Computed values

Q: What does DFT-PBE give for VHf2CN2 (space group Immm) (-1.2% (001) biaxial strain) (remark: doubtful)?
A: The average volume per atom is 11 Å³/atom.

Task: estimate the PBE+D3(BJ) result for β-GaS (space group P63/mmc) (remark: without LO-TO splitting).
Answer: ω_max(Γ) 358 cm^-1
Measurements on GaS (P63/mmc) find a highest zone-centre phonon of 359 cm⁻¹ (layered hexagonal, Raman spectroscopy).

Task: estimate the DFT-PBEsol result for Mg2Pb4S5Se (space group P3m1) (remark: doubtful: it includes the strain energy of another functional's geometry).
Answer: formation energy -0.6 eV atom⁻¹

Q: What does DFT (LDA) give for Ti2AgCu3Al2 (space group Pm) (-4.5% biaxial strain in the (010) plane, other dimensions held)?
A: The average DOS within approximately ±0.2 eV of the Fermi level is 0.732 states/eV per atom and the highest spin moment of any atom is 0.000 μ_B.